Calculated properties

- AlLu2ScO6 (P-6m2): PBE (remark: without LO-TO splitting) highest Γ-point phonon frequency 785 1/cm
- SnZrF6, sheet, -0.5% biaxial strain in its plane: PBEsol E_vac − E_VBM 6.97 eV
- Fe4NiCdO8 (R3m), same cell size and shape as MgNiFe4O8: HSE06 (remark: doubtful) maximum spin magnetic moment on a single atom 4.227 Bohr magnetons
- ordered In0.5Ga0.5Se (P-6m2): r2SCAN+D3(BJ) ΔHf -0.66 eV/atom
- cubic perovskite ZrBaO3: PBEsol D_calc 6.240 g/cc, average nearest-neighbor distance 2.269 Å, unit-cell edge length a 4.191 Å, average nearest-neighbor distance at the 12-coordinate Ba site 2.963 Å; vs measured: density 6.26 g/cm³ (cubic, theoretical density), a = 4.195 Å (cubic perovskite, powder, XRD Rietveld refinement)
- AlSc3Y4N8 (P2/m): PBEsol theoretical Eg 0.00 eV
- GaScYN3 (P3m1): r2SCAN ΔHf -1.35 eV/atom
- NbWTe4, sheet, +3% biaxial strain in its plane: r2SCAN lowest optical phonon frequency at Γ (imaginary shown as negative) 70.26 1/cm
- AlGa4P2As3 (R3m), (0001) plane strained biaxially by +1%: LDA directionally averaged hole effective mass (harmonic mean) 0.144 m_e, ΔE vs. the undeformed cell 2.334 meV/atom, mean in-plane stress (negative in compression) 1.783 GPa
- AgCu (P3m1), -2.25% biaxial strain in the (11-20) plane: LDA (remark: doubtful) ΔE vs. the undeformed cell 7.034 meV/atom
- In3NAsSb (P3m1), +1.6% (0001) biaxial strain, out-of-plane dimension fixed: r2SCAN average DOS within approximately ±0.4 eV of the Fermi level 0.126 states/eV per atom, ΔE vs. the undeformed cell 4.970 meV/atom, mean in-plane stress (negative in compression) 1.870 GPa
- In2Sc5N7 (I4/mmm), +1.5% [001] uniaxial strain, lateral dimensions fixed: PBE ΔE vs. the undeformed cell 2.270 meV/atom, uniaxial stress σ (positive in tension) 4.203 GPa